Calculated properties

- SbTaC2 (space group P3m1): GGA-PBE average volume per atom 17.2 A^3/atom
- aluminium tantalate (space group P-4m2): MACE-MPA-0 (machine-learned potential) average volume per atom 10.2 A^3/atom [measured: AlTaO4 (C2/m): volume = 11.73 Å³/atom (diffraction)]
- AlGaSe2Te (space group R3m): PBE+D3(BJ) (remark: doubtful) cell length c 28.36 angstrom
- TiTaCo6 (space group P4/mmm): EAM (force field) Voigt–Reuss–Hill shear modulus 67.95 GPa, E_VRH 181.6 GPa, elastic modulus C11 236.8 GPa, elastic modulus C12 166.9 GPa, elastic modulus C13 157.0 GPa, elastic modulus C33 230.8 GPa
- stannite-type CuZn2GaS4: HSE06+D3(BJ) calculated band gap Eg 2.67 eV
- NbWO4 (space group Pmn21), +4.5% [100]/[001] shear strain: r²SCAN mean distance to the closest neighbouring atom 1.986 angstrom, shortest O–neighbor distance in the first coordination shell 1.963 angstrom, d_max from O to its first coordination shell 2.088 angstrom
- Ag3In (space group P-3m1), biaxially strained by +2.4% in the (0001) plane: GGA-PBEsol (remark: without LO-TO splitting) highest optical phonon frequency at Γ 167 1/cm
- CuCo3 (space group P-6m2): GGA-PBE magnetic moment per atom 1.18 μB/atom
- MnFe2CoPd2 (space group P2/m): PET-OMat-S (machine-learned potential) average volume per atom 13.5 A^3/atom
- quaternary Heusler MnCoNiSn: rVV10 enthalpy of formation -0.06 eV atom⁻¹
- Na3BrI2 (space group P-3m1): WC me* 0.29 m₀
- cinnabar (HgS) (space group P3221): HSE calculated band gap Eg 2.18 eV [measured: band gap = 2.1 eV (red form)]